Pb2TiVO6 [Pmm2] | r2SCAN+U | E_f: -2.31 eV/atom
Rb2Ti2O5 [R32] | r2SCAN meta-GGA | E_f: -2.85 eV/atom
NbScN2 [#194] | r2SCAN meta-GGA | net magnetic moment μ: 0.00 μ_B/atom
KPt3BiS2 [R-3m] | r2SCAN+rVV10 | density: 8.92 g/cm^3 | formation energy with respect to competing phases: 219 meV atom⁻¹ | cohesive energy: 4.40 eV/atom | total DOS at the Fermi energy: 0.69 per eV per atom
Be3Co8Ti5 [#221] | r2SCAN meta-GGA | maximum atomic magnetic moment μ_max: 0.61 μB | J_s: 0.13 T | unsigned degree of spin polarisation at E_F: 92 %
CdIBr [R3m] | r2SCAN+D4 | E_f: -0.87 eV/atom
ZrMgF6 [#225] | HSE06 hybrid DFT | calculated smallest valence-to-conduction band separation at the same k-point: 9.23 eV | density: 2.99 g/cm^3 | formation energy with respect to competing phases: -51 meV atom⁻¹
Fe7O12 [#2] | r2SCAN+U | calculated band gap: 0.25 eV
Cu4LaBaO8 [#65] | r2SCAN meta-GGA | calculated band gap: 0.00 eV
CaNaAs [#189] | HSE06 hybrid DFT | mean atomic volume: 24.4 Å^3/atom
V6As [#65] | DFT (PBEsol) | net magnetic moment μ: 0.00 μ_B/atom
Co2S [#225] | DFT (PBE) | net magnetic moment μ: 0.09 μ_B/atom
Fe4CoGeO8 [#44] | r2SCAN+U | density: 5.33 g/cm^3 | formation energy with respect to competing phases: 63 meV atom⁻¹
Ir4CrGd [#65] | r2SCAN meta-GGA | net magnetic moment μ: 0.58 μ_B/atom
PbCsCl3 [#148] | HSE06 hybrid DFT | calculated smallest valence-to-conduction band separation at the same k-point: 4.94 eV
Pb2Rb2O3 [#199] | r2SCAN+rVV10 | net magnetic moment μ: 0.00 μ_B/atom
CdTeO3 [Aem2] | r2SCAN+rVV10 | net magnetic moment μ: 0.00 μ_B/atom
K2Cu3O4 [C2/m] | a test of r2SCAN's magnetic order (no splitting calculated) | HSE06 mean altermagnetic band splitting: 0.000 eV
FeNi2LiO4 [#74] | r2SCAN+U | E_f: -1.56 eV/atom
RuSc3C4 [#12] | DFT (PBE) | density: 5.07 g/cm^3 | formation energy with respect to competing phases: -98 meV atom⁻¹ | cohesive energy: 6.80 eV/atom | total DOS at the Fermi energy: 0.27 per eV per atom
RbNaMn2P2 [P4mm] | r2SCAN meta-GGA | calculated band gap: 0.76 eV
Suzuki-type VLi6Cl8 | a test of r2SCAN's magnetic order (no splitting calculated) | HSE06 mean altermagnetic band splitting: 0.000 eV
TaSbO4 [Pna21] | r2SCAN meta-GGA | calculated smallest valence-to-conduction band separation at the same k-point: 3.48 eV [experiment: band gap 3.7 eV (powder, diffuse reflectance)]
VO [P3m1] | r2SCAN+U+rVV10 | calculated smallest valence-to-conduction band separation at the same k-point: 2.20 eV
RaHfBr6 [R-3] | HSE06 hybrid DFT | calculated smallest valence-to-conduction band separation at the same k-point: 4.17 eV
Lu5Ge3 [#193] | r2SCAN meta-GGA | mean atomic volume: 22.8 Å^3/atom
CaLi2 [#225] | r2SCAN meta-GGA | E_f: 0.45 eV/atom [experiment: CaLi2 (P63/mmc): formation enthalpy -8.701 kJ/mol (solution calorimetry in liquid Sn)]
Hg3O5S [#5] | r2SCAN meta-GGA | E_f: -0.83 eV/atom
InIr2Th2 [#127] | the learned potential PET-MAD | ΔE_MLIP (lowest alternative structure found minus the crystal, each at its MLIP-relaxed geometry): 10 meV atom⁻¹
Rb2NbBr4F2 [C2/m] | r2SCAN+rVV10 | mean atomic volume: 28.7 Å^3/atom
InMgLi2 [#225] | r2SCAN meta-GGA | net magnetic moment μ: 0.00 μ_B/atom
Ni3Mn2MgSb3 [#44] | r2SCAN meta-GGA | net magnetic moment μ: 0.88 μ_B/atom